Computed values

Within HSE06, ordered ReSe₀.₅Te₁.₅ in P3m1, trigonal (at p = 6 GPa) is found to have a calculated band gap of 0.0 eV.

ordered Ga₀.₆Al₀.₄As₀.₄Sb₀.₆ in Cm, monoclinic was studied in PBE0@PBE, where its calculated band gap equals 1.6 eV.

Within PBEsol, ordered PbSe₀.₅Te₀.₅ in P3m1, trigonal is found to have a calculated band gap of 0.8 eV. Experiment gives PbSe0.5Te0.5 (alloy, Fm-3m) a band gap of 0.3 eV (300 K, optical gap).

GaAl₂As₃ in P3m1, trigonal (in the unit cell of GaAl₂P₃) was studied in PBE, where its calculated band gap equals 1.3 eV.

Within r2SCAN, TiVW₂N₂ in C222₁, orthorhombic (under biaxial strain of -1% in the (001) plane) is found to have a calculated band gap of 0.0 eV.

ordered Ba₀.₅Sr₀.₅O in R3̄m, rhombohedral was studied in TPSS, where its calculated band gap equals 2.7 eV.

LiLaTi2O6 in I-42m (at 9 GPa) was studied in mBJ, where its calculated band gap equals 3.2 eV.

Ta₅WN₃ in Cm, monoclinic (under biaxial strain of -1% in the (100) plane) was studied in SCAN, where its calculated band gap equals 0.0 eV.